First-principles data

MgCuO₃ (space group R-3) was studied in HSE06+D3(BJ)-ATM, where its calculated largest gap near EF equals 0.528 eV and its maximum spin magnetic moment on a single atom equals 0.737 μ_B.
Within HSE06, the (11-20) surface of RbTlSnF6 (space group P3m1) (12.4 Å film) is found to have a calculated minimum direct band gap of 6.249 eV.
a TiCoNiAl(110) slab (space group P4mm) (d_slab = 8.3 Å) was studied in r²SCAN, where its vacuum work function equals 4.44 eV.
Within LDA, V_N (q = 0) in soda niter (sodium nitrate) (simulation box of 40 atoms) is found to have a total spin magnetic moment of the cell of 1 μ_B and a maximum spin magnetic moment on a single atom of 0.369 μ_B.
Within GGA-PBEsol, a (111)-oriented slab of MgAg₃ (~7 Å thick, outermost Mg replaced by Pb) is found to have a calculated energy gap of 0.00 eV.
Na₃YIn₂S₆ (space group C2/m) was studied in PET-OMAD-S (machine-learned potential), where its Hill shear modulus equals 28.76 GPa, its E_Hill equals 71.86 GPa, its highest Γ-point phonon frequency of the simulation cell equals 282.7 cm^-1, its energy relative to the composition-weighted average of NaInS₂ and NaYS₂ in their R-3m forms equals 20.04 meV/atom, its ν (Hill average) equals 0.249 and its longitudinal wave speed cL in a polycrystal equals 4.777 km s⁻¹.
a GaAlN₂(11-20) slab (space group P3m1) (d_slab = 9.5 Å) was studied in GGA-PBE, where its E_vac − E_CBM equals 3.58 eV.
Ti₈AlVC₃N₃ (space group P3m1) was studied in GGA-PBEsol, where its mean density of states in a window of roughly ±0.4 eV centred on EF equals 0.528 states/eV per atom.
NaLiAl₂O₄ (space group C2/m) was studied in GGA-PBEsol, where its calculated minimum direct band gap equals 5.542 eV.
In_Si (next to 1 Ge, 4 Si and 5 W) in W₃GeSi₅ (space group Fmm2) (20% In-doped) was studied in r²SCAN+SOC, where its mean density of states in a window of roughly ±0.4 eV centred on EF equals 0.272 states/eV per atom.
Within GGA-PBE, a (110)-oriented slab of niobium (~9 Å thick, outermost Nb replaced by W) is found to have a vacuum work function of 4.67 eV.
A neutral O vacancy in α-cristobalite SiO2 (space group P41212) (24-atom cell) was studied in GGA-PBE, where its mean radial displacement of the defect's first coordination shell (positive outward) equals -0.300 Å and its largest host-atom relaxation distance equals 0.930 Å.
Within PET-MAD-S 1.6+D3(BJ) (machine-learned potential), InAlS₃ (space group R32) is found to have a Hill shear modulus of 40.72 GPa, an E_Hill of 106.9 GPa, an elastic modulus C11 of 158.0 GPa, an elastic modulus C12 of 76.53 GPa, an elastic modulus C13 of 60.32 GPa and an elastic modulus C33 of 149.4 GPa.
Within LDA, Ag₂As₂S₃Te₃ (space group Cm) is found to have a volume per atom of 23.8 Å³/atom.
Within LDA, the (010) surface of HfTiO4 (space group Pc) (14.7 Å film) is found to have an IP of 7.64 eV.
Within GGA-PBEsol, the (010) surface of Ti2CoPtSi2 (space group P21/m) (7.4 Å film) is found to have a surface energy γ of 2.73 J/m².
PbSn₄SeTe₄ (space group I4/mmm) was studied in GGA-PBE, where its Hill shear modulus equals 27.42 GPa, its E_Hill equals 68.25 GPa, its elastic modulus C11 equals 78.24 GPa, its elastic modulus C12 equals 47.93 GPa and its elastic modulus C13 equals 7.52 GPa.
Within PET-MAD-S 1.6 (machine-learned potential), Nb₃Au (space group Pm-3n) is found to have a formation energy of -0.12 eV/atom.
Within HSE06, B1 lithium chloride is found to have a calculated energy gap of 7.69 eV. In the lab, it shows a band gap of 9.4 eV (NaCl structure).
V_Mg (q = 0) (site 2 of 2) in Mg₂GeSiN₄ (space group I-4) (simulation box of 40 atoms) was studied in r²SCAN, where its mean radial displacement of the defect's first coordination shell (positive outward) equals 0.135 Å and its largest host-atom relaxation distance equals 0.136 Å.
Within LDA, a PdAu(110) slab (space group Pm-3m) (d_slab = 9.1 Å) is found to have a vacuum work function of 5.55 eV.
Within GGA-PBE, TaNbWP₃ (space group P3m1) is found to have a lattice parameter a of 3.299 Å and a c-axis lattice parameter of 9.871 Å.
a Si₃C₂Ge(100) slab (space group Imm2) (d_slab = 6.4 Å) was studied in GGA-PBE, where its E_vac − E_CBM equals 4.69 eV.
Ca₂Mn₃O₈ (space group C2/m) was studied in r²SCAN, where its maximum spin magnetic moment on a single atom equals 2.858 μ_B. As measured, it has an ordered moment of 2.5 μB (for Mn, give or take 0.2, the larger of two Mn sites' moments, at 4 K, by neutron diffraction, on a powder).
Within GGA-PBE, Cs₂Rb₃KBr₆ (space group Cmmm) is found to have a transverse wave speed cT in a polycrystalline solid of 1.316 km s⁻¹ and a Debye temperature ΘD from the average sound velocity of 129.7 K.
Within GFN1-xTB (tight binding), Al₅InP₅As (space group R3) is found to have an elastic modulus C44 of 25.67 GPa, a highest Γ-point phonon frequency of the simulation cell of 398.3 cm^-1, an energy relative to the composition-weighted average of In₆P₅As and Al₆P₅As in their R3 forms of -108.0 meV/atom, a ν (Hill average) of 0.295, an empirically estimated Vickers hardness of 4.844 GPa and a longitudinal wave speed cL in a polycrystal of 6.082 km s⁻¹.
The (010) surface of Lu2AlGaB8 (space group Amm2) (4.6 Å film) was studied in r²SCAN, where its vacuum work function equals 4.09 eV.
Al₂InGa₃Sb₆ (space group P31m) was studied in GGA-PBEsol, where its B0 equals 50 GPa.
Within revPBE, I_S (next to 1 Cd and 3 Zn) in CdZnS₂ (space group P3m1) (12.5% I-doped) is found to have a calculated largest gap near EF of 1.316 eV and a calculated HOMO-LUMO energy gap ΔEHL of 0.000 eV.
Within PET-MAD-S 1.6 (machine-learned potential), a neutral Sr-on-K antisite in KSrNbPO6 (space group F-43m) (40-atom cell, from the pure elements) is found to have an energy of formation of -1.27 eV.
Bi_Mo (site 1 of 3) in Mo₃ReSe₈ (space group Pmm2) (1 in every 6 substituted) was studied in vdW-DF-cx, where its mean density of states in a window of roughly ±0.4 eV centred on EF equals 0.508 states/eV per atom.
Ga_Ge (site 2 of 2) in HfZrGe₂O₈ (space group I-4) (12.5% Ga-doped) was studied in PBE0, where its calculated HOMO-LUMO energy gap ΔEHL equals 0.000 eV, its total spin magnetic moment of the cell equals 1 μ_B and its maximum spin magnetic moment on a single atom equals 0.127 μ_B.